| formula | symmetry | system | method | calculated energy band gap [eV] | measured |
|---|---|---|---|---|---|
| cubic indium fluoride | Pm-3m | - | WC | 3.77 | InF3 (R-3c): band gap = 8.2 eV |
| tetragonal KNiPS4 | P42/mnm | (001)-plane biaxial strain: +2% | DFT-PBEsol | 0.88 | - |
| YBi2O4Cl | P4/mmm | +2.25% biaxial strain in the (110) plane | DFT-PBEsol | 1.31 | unstrained YBi2O4Cl (P4/mmm): band gap = 2.5 eV (powder, diffuse reflectance) |
| beta-MoSi2 | P6222 | - | hybrid DFT (HSE06) | 0.57 | - |